## Cd₅S₂Se₂Te [I-4m2]
r²SCAN results
formation energy per atom: -0.72 eV/atom

## FeBi₂AlO₆ [R3]
GGA-PBE results
computed E_gap: 1.10 eV

## ScGaIn₃N₅ [R3m]
BLYP results
electron band mass: 0.10 m0

## Bi₂MnTe₄, atomically thin sheet
GGA-PBE results
maximum spin magnetic moment on a single atom: 4.207 μB

## α-quartz GeO₂
LDA results
cell volume per atom: 12.8 Å³/atom
lab value: volume = 13.53 Å³/atom (diffraction)

## Nb2CN [R-3m], +0.8% uniaxial strain along [0001]
WC results
DOS within ~0.2 eV of EF: 0.313 states/eV per atom
mean magnitude of the group velocity on the Fermi surface: 7.218 10⁵ m/s

## orthorhombic BaF₂
HSE06@PBE results
computed direct gap Eg,dir: 9.353 eV
lab value: BaF2 (Fm-3m): smallest direct gap = 11.0 eV (far-UV reflectance)

## GePb₅C₂ [R3m]
PET-MAD-S 1.6 (machine-learned potential) results
remark: without LO-TO splitting
highest phonon wavenumber at q = 0 (without LO–TO splitting): 642 cm-1

## cubic perovskite TiSrO₃, (001) in-plane biaxial strain of -1%
LDA results
remark: without LO-TO splitting
highest phonon wavenumber at q = 0 (without LO–TO splitting): 588 cm-1
lab value: unstrained TiSrO3 (cubic perovskite, Pm-3m): highest zone-centre phonon = 546.1 cm⁻¹ (single crystal, 300 K, FTIR reflectivity)

## GaInY₂O₆ [P-6m2], uniaxial [1-100] strain of -2%
GGA-PBEsol results
electron band mass: 0.37 m0

## Si₅C₇ [Amm2], at a pressure of 1.5 GPa
r²SCAN+rVV10 results
a: 6.510 Å
b-axis length: 2.843 Å
c: 16.43 Å
ρ_calc: 2.452 g/cm^3
average nearest-neighbour interatomic distance: 1.604 Å
shortest C–neighbor distance in the first coordination shell: 1.454 Å

## Hg₄Mg₄S₅Se₃ [R3m]
GGA-PBEsol results
cell volume per atom: 25.3 Å³/atom

## Rh [Fm-3m]
GGA-PBEsol results
cell volume per atom: 13.7 Å³/atom
lab value: volume = 13.75 Å³/atom (diffraction)

## Sc₂AgS₄ [I4/mmm]
GGA-PBE results
cell volume per atom: 21.9 Å³/atom

## NaCl-type BiLu, uniaxial [111] strain of +0.8%
WC results
min. optical phonon freq. at Γ (imag. as negative): 120.0 cm-1

## Ga₂Sb₂S₃Te₂Se, atomically thin sheet
AM05 results
remark: doubtful
conduction band minimum below the vacuum level: 3.83 eV